At the a Pourbaix diagram (r²SCAN, with tabulated energies of ions and oxides) level, Ti5SiSb2 in I4/mcm (pH: 7) shows a Pourbaix decomposition energy at pH 7 and 0 V of 2.50 eV atom⁻¹, a proportion of atoms other than O and H forming aqueous or gaseous species at 0 V and pH 7 of 12 % and a PBR based on oxygen-containing solid products (pH 7, 0 V) of 1.1.